PBEsol gives Ru2RhNiAl4 in R-3m a V/N of 13 Å^3/atom. r2SCAN+D3(BJ)-ATM gives WMoS2Se2 in P-6m2 (+0.5% biaxial strain in the (0001) plane) a V/N of 20 Å^3/atom. r²SCAN gives RuCo2NiSi8 in C2/m (+1% biaxial strain in the (100) plane) a V/N of 13 Å^3/atom. r²SCAN gives Mg2SiO4 (dimagnesium silicate) in Pbam (under 7.5 GPa pressure) a V/N of 8 Å^3/atom. In the lab, Mg2SiO4 (Pnma) at ambient pressure shows a volume of 10.37 Å³/atom (298 K, diffraction).